{"formula": "TaNbSe", "sg": "P4mm, #99", "case": "cell parameters taken from TaNbS", "xc": "HSE06+D3(BJ)", "calculated energy band gap [eV]": 0.0}
{"formula": "Ba2CaB2Se6", "sg": "C2/m, #12", "xc": "r2SCAN0", "calculated energy band gap [eV]": 3.5}
{"formula": "Ca2BiSbO6", "sg": "R-3, #148", "xc": "WC", "calculated energy band gap [eV]": 2.6}
{"formula": "Sr2Ag2Bi2Se3S3", "sg": "Pm, #6", "xc": "PBEsol", "calculated energy band gap [eV]": 1.0}
{"formula": "Hg3STe2", "sg": "P3m1, #156", "xc": "r2SCAN", "calculated energy band gap [eV]": 0.0}
{"formula": "Ag8In3Sn", "sg": "R3m, #160", "case": "cell parameters taken from Cu8In3Sn", "xc": "HSE03", "calculated energy band gap [eV]": 0.0}
{"formula": "BaTiPb2O6", "sg": "P4mm", "xc": "HSEsol", "calculated energy band gap [eV]": 1.4}
{"formula": "MgY2Ni4Si3", "sg": "P-4m2, #115", "case": "+1.5% biaxial strain parallel to (110)", "xc": "HSE06", "calculated energy band gap [eV]": 0.0}
{"formula": "Pt5SnSb", "sg": "P4/mmm, #123", "xc": "vdW-DF-cx", "calculated energy band gap [eV]": 0.0}
{"formula": "Na2Ba2UO2S4", "sg": "P-1, #2", "case": "[001] axis strained uniaxially by +3.6%", "xc": "HSE06", "calculated energy band gap [eV]": 2.7}
{"formula": "Ga5Al3As8", "sg": "R3m, #160", "xc": "HSE06", "calculated energy band gap [eV]": 1.7}
{"formula": "MgCd2Y3Au2Ag", "sg": "Amm2, #38", "case": "Amm2 site ordering, fraction of unlike pairs = 67%", "xc": "HSE06", "calculated energy band gap [eV]": 0.0}
{"formula": "TeBr", "sg": "C2/m", "case": "+1.12% shear strain between [010] and [100]", "xc": "HSE06@PBE", "calculated energy band gap [eV]": 1.4}
{"formula": "LiCrTe2", "sg": "P-3m1, #164", "xc": "LDA", "calculated energy band gap [eV]": 0.0}
{"formula": "In6WO12", "sg": "R-3, #148", "case": "+0.75% biaxial strain parallel to (11-20)", "xc": "HSE06", "calculated energy band gap [eV]": 3.6}
{"formula": "K4ThO4", "sg": "C2/m, #12", "xc": "HSE06", "calculated energy band gap [eV]": 2.6}
{"formula": "hexagonal WSi2", "case": "[1-100] axis strained uniaxially by +1.6%", "xc": "v2-sregTM", "remark": "doubtful: the gap is so narrow that the bands may be crossed or inverted", "calculated energy band gap [eV]": 0.0, "measured": "WSi2 (hexagonal, P6222): band gap = 0.4 eV (film, from temperature dependence of resistivity, resistivity versus temperature)"}
{"formula": "Pb2Cd2SSe3", "sg": "Cm", "case": "at 4.5 GPa", "xc": "HSE06", "calculated energy band gap [eV]": 0.9}
{"formula": "In3GaAl2As6", "sg": "Cm, #8", "case": "-1.2% biaxial strain parallel to (001)", "xc": "r2SCANh", "calculated energy band gap [eV]": 1.3}
{"formula": "Ba2Y2O4IBr", "sg": "P4mm", "xc": "AM05", "calculated energy band gap [eV]": 2.7}
{"formula": "Fe7Ni2", "sg": "P-3m1, #164", "case": "+1.2% biaxial strain parallel to (0001)", "xc": "HISS", "calculated energy band gap [eV]": 0.0}
{"formula": "Ca2Ti2SnO8", "sg": "C2/m, #12", "case": "[001] axis strained uniaxially by -1.5%", "xc": "r2SCAN", "calculated energy band gap [eV]": 3.5}
{"formula": "1T-TaTe2", "sg": "P-3m1, #164", "xc": "rVV10", "calculated energy band gap [eV]": 0.0, "measured": "TaTe2 (C2/m): band gap = 0 eV (metallic, no gap)"}
{"formula": "C6H16ClN", "sg": "P31c, #159", "case": "pressurized to 1 GPa", "xc": "HSE06+D3(BJ)", "calculated energy band gap [eV]": 7.4}
{"formula": "NbW2MoS8", "sg": "P3m1", "case": "-1.2% uniaxial strain along [1-100]", "xc": "HSE06", "calculated energy band gap [eV]": 0.0}
{"formula": "Sr2AgCuS2F2", "sg": "P-4m2, #115", "xc": "GW (G₀W₀@PBE)", "calculated energy band gap [eV]": 2.2}
{"formula": "LiIn5S4Se4", "sg": "P-42m", "case": "-1% uniaxial strain along [110]", "xc": "HSE06", "calculated energy band gap [eV]": 2.1}
{"formula": "Mo3W3Si2", "sg": "R32, #155", "case": "+1% biaxial strain parallel to (0001)", "xc": "PBEsol", "calculated energy band gap [eV]": 0.0}
{"formula": "WRu2Pt", "sg": "Amm2, #38", "case": "-2% biaxial strain parallel to (001)", "xc": "mBEEF", "calculated energy band gap [eV]": 0.0}
{"formula": "LiMgPtSb", "sg": "F-43m, #216", "xc": "r2SCAN", "calculated energy band gap [eV]": 0.0}
{"formula": "Sc4SbS2", "sg": "Cmcm, #63", "case": "-1.5% biaxial strain parallel to (001)", "xc": "HSE06", "calculated energy band gap [eV]": 0.0}
{"formula": "RhCo2Pt2Al5", "sg": "P4/mmm, #123", "xc": "TM", "calculated energy band gap [eV]": 0.0}